| crystal | space group | case | expt. | functional | result |
|---|---|---|---|---|---|
| Ti₃NbN₄ | Pm3̄m | - | - | r²SCAN | νH 0.224; longitudinal sound velocity vl (polycrystalline) 9.692 km s⁻¹; S-wave velocity of the polycrystalline material 5.784 km s⁻¹; θD from elastic constants 889.6 K |
| NiH | Fm3̄m | - | Debye temperature = 366 K | PBEsol | νH 0.345; longitudinal sound velocity vl (polycrystalline) 6.415 km s⁻¹; S-wave velocity of the polycrystalline material 3.122 km s⁻¹; θD from elastic constants 569.2 K |
| cubic BAs | F-43m | +1% biaxial strain in the (001) plane | unstrained BAs (cubic, F-43m): Poisson's ratio = 0.22; unstrained BAs (zincblende, F-43m): Debye temperature = 800 K | PBEsol | νH 0.141; longitudinal sound velocity vl (polycrystalline) 7.634 km s⁻¹; S-wave velocity of the polycrystalline material 4.934 km s⁻¹; θD from elastic constants 671.2 K |
| rock-salt KCl | - | - | Poisson's ratio = 0.273 (rock salt, single crystal, 298 K, Hill average of single-crystal elastic constants, ultrasonic pulse), longitudinal speed of sound = 3.933 km/s (rock salt, 295 K, Hill average from single-crystal elastic constants, ultrasonic pulse), transverse speed of sound = 2.182 km/s (rock salt, 298 K, Hill average from single-crystal elastic constants, ultrasonic pulse), Debye temperature = 230 K (approximate) | PBEsol | νH 0.273; longitudinal sound velocity vl (polycrystalline) 3.964 km s⁻¹; S-wave velocity of the polycrystalline material 2.217 km s⁻¹; θD from elastic constants 235.2 K |
| K₂Te | Fm3̄m | - | - | PBEsol | νH 0.290; longitudinal sound velocity vl (polycrystalline) 3.033 km s⁻¹; S-wave velocity of the polycrystalline material 1.650 km s⁻¹; θD from elastic constants 154.9 K |
| cubic Laves phase SrRh₂ | - | - | Debye temperature = 237 K (calorimetric, T³ term of the low-temperature heat capacity) | PBEsol | νH 0.339; longitudinal sound velocity vl (polycrystalline) 4.587 km s⁻¹; S-wave velocity of the polycrystalline material 2.262 km s⁻¹; θD from elastic constants 285.8 K |
| cubic GaN | - | - | GaN (P63mc): Poisson's ratio = 0.23 (biaxial strain, survey of literature data, x-ray lattice strain), longitudinal speed of sound = 7.8 km/s (from the single-crystal elastic constants), transverse speed of sound = 4.44 km/s (from the single-crystal elastic constants); GaN (wurtzite, P63mc): Debye temperature = 600 K | PET-OMAD-S (machine-learned potential) | νH 0.265; longitudinal sound velocity vl (polycrystalline) 7.163 km s⁻¹; S-wave velocity of the polycrystalline material 4.053 km s⁻¹; θD from elastic constants 596.5 K |
| InB₃N₄ | P4̄3m | - | - | r²SCAN | νH 0.276; estimated Vickers hardness (empirical correlation) 22.24 GPa; longitudinal sound velocity vl (polycrystalline) 9.542 km s⁻¹; S-wave velocity of the polycrystalline material 5.308 km s⁻¹; θD from elastic constants 877.4 K |
| Be2C | Fm-3m | - | Poisson's ratio = 0.1 | PBEsol | νH 0.084; longitudinal sound velocity vl (polycrystalline) 14.52 km s⁻¹; S-wave velocity of the polycrystalline material 9.781 km s⁻¹; θD from elastic constants 1689 K |
| zinc-blende ZnO | - | - | ZnO (P63mc): longitudinal speed of sound = 6.33 km/s, transverse speed of sound = 2.84 km/s (293 K); ZnO (hexagonal, P63mc): Poisson's ratio = 0.358 (polycrystal, 293 K); ZnO (wurtzite, P63mc): Debye temperature = 400 K (300 K) | PBE | νH 0.358; longitudinal sound velocity vl (polycrystalline) 5.811 km s⁻¹; S-wave velocity of the polycrystalline material 2.736 km s⁻¹; θD from elastic constants 396.2 K |
| Be₅Co | F4̄3m | - | - | PBEsol | νH 0.151; longitudinal sound velocity vl (polycrystalline) 9.702 km s⁻¹; S-wave velocity of the polycrystalline material 6.220 km s⁻¹; θD from elastic constants 1021 K |
| B2 ScCd | Pm3̄m | - | - | PET-OMAD-S (machine-learned potential) | νH 0.313; longitudinal sound velocity vl (polycrystalline) 4.209 km s⁻¹; S-wave velocity of the polycrystalline material 2.196 km s⁻¹; θD from elastic constants 264.6 K |
| diamond cubic Si | Fd-3m | at 6 GPa | Si (Fd-3m) at ambient pressure: Poisson's ratio = 0.23 (substrate), longitudinal speed of sound = 8.929 km/s (298 K, quasi-isotropic), transverse speed of sound = 5.41 km/s, Debye temperature = 658 K (value at 0 K) | PBE | νH 0.262; longitudinal sound velocity vl (polycrystalline) 9.078 km s⁻¹; S-wave velocity of the polycrystalline material 5.156 km s⁻¹; θD from elastic constants 636.7 K |
| B1 BaO | - | - | Poisson's ratio = 0.297 (isotropic average of measured elastic constants), longitudinal speed of sound = 4.489 km/s (rock salt, 280 K, adiabatic, Hill average of single-crystal constants, ultrasonic pulse), transverse speed of sound = 2.43 km/s (rock salt, polycrystal), Debye temperature = 291.6 K (rock salt, 298 K, from elastic constants, Hill average of single-crystal constants) | PBEsol | νH 0.293; longitudinal sound velocity vl (polycrystalline) 4.573 km s⁻¹; S-wave velocity of the polycrystalline material 2.475 km s⁻¹; θD from elastic constants 299.6 K |
| CsK₂P | Fm3̄m | - | - | PBEsol | νH 0.283; longitudinal sound velocity vl (polycrystalline) 3.070 km s⁻¹; S-wave velocity of the polycrystalline material 1.690 km s⁻¹; θD from elastic constants 175.5 K |
| B3 BeSe | - | under 4 GPa | - | LDA | νH 0.251; longitudinal sound velocity vl (polycrystalline) 6.204 km s⁻¹; S-wave velocity of the polycrystalline material 3.579 km s⁻¹; θD from elastic constants 471.4 K |
| zinc-blende BP | - | - | Poisson's ratio = 0.19, microindentation hardness = 37 GPa (sphalerite, low-temperature form), Debye temperature = 985 K | PBE | νH 0.124; estimated Vickers hardness (empirical correlation) 24.49 GPa; longitudinal sound velocity vl (polycrystalline) 11.31 km s⁻¹; S-wave velocity of the polycrystalline material 7.411 km s⁻¹; θD from elastic constants 1063 K |
| NaCl-type LiBr | - | - | Poisson's ratio = 0.267 (single crystal, 300 K), longitudinal speed of sound = 3.62 km/s (at 298 K), transverse speed of sound = 2.07 km/s (at 298 K), Debye temperature = 250.6 K (rock salt, 295 K, from elastic constants, Hill average of room-temperature elastic constants) | PBEsol | νH 0.230; longitudinal sound velocity vl (polycrystalline) 3.868 km s⁻¹; S-wave velocity of the polycrystalline material 2.292 km s⁻¹; θD from elastic constants 279.4 K |
| rock-salt MgO | - | -3.6% (111) biaxial strain | unstrained MgO (Fm-3m): longitudinal speed of sound = 9.692 km/s, transverse speed of sound = 6.05 km/s (298 K), Debye temperature = 942 K (from elastic constants, from Voigt-Reuss-Hill speeds of measured elastic constants); unstrained MgO (cubic, Fm-3m): Poisson's ratio = 0.18 | PBEsol | νH 0.205; longitudinal sound velocity vl (polycrystalline) 10.22 km s⁻¹; S-wave velocity of the polycrystalline material 6.228 km s⁻¹; θD from elastic constants 991.4 K |
| rock-salt SrS | Fm3̄m | - | - | PBE | νH 0.228; longitudinal sound velocity vl (polycrystalline) 5.066 km s⁻¹; S-wave velocity of the polycrystalline material 3.008 km s⁻¹; θD from elastic constants 327.6 K |
| perovskite KMgF3 | Pm-3m | - | Poisson's ratio = 0.233 (cubic perovskite, 293 K, Hill average of single-crystal elastic constants, ultrasonic pulse), longitudinal speed of sound = 6.683 km/s (perovskite, single crystal, 298 K, Hill average of single-crystal constants, ultrasonic pulse), transverse speed of sound = 3.938 km/s (perovskite, single crystal, 298 K, Hill average of single-crystal constants, ultrasonic pulse), Debye temperature = 547 K (295 K, from elastic constants, from the room-temperature average sound velocity listed by Poirier) | PBE | νH 0.234; longitudinal sound velocity vl (polycrystalline) 6.423 km s⁻¹; S-wave velocity of the polycrystalline material 3.786 km s⁻¹; θD from elastic constants 527.3 K |
| RhAl₃ | Pm3̄m | - | - | LDA | νH 0.348; longitudinal sound velocity vl (polycrystalline) 6.375 km s⁻¹; S-wave velocity of the polycrystalline material 3.077 km s⁻¹; θD from elastic constants 428.1 K |
| WMoCSi | Pmm2 | - | - | PBEsol | νH 0.315; longitudinal sound velocity vl (polycrystalline) 6.287 km s⁻¹; S-wave velocity of the polycrystalline material 3.268 km s⁻¹; θD from elastic constants 466.9 K |
| B2 ScZn | Pm3̄m | - | - | PBEsol | νH 0.261; longitudinal sound velocity vl (polycrystalline) 5.372 km s⁻¹; S-wave velocity of the polycrystalline material 3.054 km s⁻¹; θD from elastic constants 385.6 K |